First-principles data

crystal; space group; functional; result; experimental value
Sr2SiSe4; #11; DFT (PBE); E_form -1.39 eV per atom; -
FePd6C; R-3; r2SCAN meta-GGA; "mass density 10.60 g/cm3; signed distance to the hull of all other phases (positive above) 144 meV/atom; E_coh per atom 4.57 eV per atom; density of states at the Fermi level 0.38 per eV per atom"; -
rock-salt gadolinium monosulfide; -; r2SCAN meta-GGA; K0 94 GPa; bulk modulus 120 GPa
NH4Cu2F5; Cc; r2SCAN meta-GGA; "maximum local moment m_max 0.75 Bohr magnetons; μ0M 0.00 T; E(lowest non-FM order) − E(FM) -20 meV per magnetic atom"; -
Ir2NbAl; #225; DFT (PBE); net magnetization 0.00 μB per atom; -
Li5Co3H12; #229; DFT (PBE); volume per atom 6.8 Å^3/atom; -
Ti3W2O11Cl2; #1; r2SCAN+rVV10; "shear modulus G 39 GPa; elastic modulus 99 GPa"; -
Cs3PdAuO4; #1; r2SCAN+rVV10; "shear modulus G 10 GPa; elastic modulus 28 GPa"; -
Cs3Sb; P63/mmc; HSE06+D3; "calculated direct band gap 0.44 eV; mass density 4.75 g/cm3; signed distance to the hull of all other phases (positive above) 87 meV/atom"; "Cs3Sb (alloy, Fd-3m): band gap 1.6 eV (300 K); Cs3Sb (phase not stated): density 4.54 g/cm³ (X-ray density)"
VPdSi; #62; r2SCAN meta-GGA; E_form -0.58 eV per atom; -
MnCo3; #59; r2SCAN meta-GGA; net magnetization 2.23 μB per atom; Co0.75Mn0.25 (alloy, Fm-3m): saturation moment per atom 0.5 μB (magnetisation)
BiTaO4 (bismuth tantalate); #18; HSE06 hybrid DFT; E_form -2.11 eV per atom; -
Fe4RuRh3; #123; r2SCAN meta-GGA; net magnetization 2.27 μB per atom; -
KCaSb; P63/mmc; r2SCAN meta-GGA; E_form -0.93 eV per atom; -
SrCuFeS3; #63; r2SCAN meta-GGA; calculated band gap 0.00 eV; -
Ba2Fe2O5 (dibarium ferrite); #74; r2SCAN meta-GGA; volume per atom 14.6 Å^3/atom; -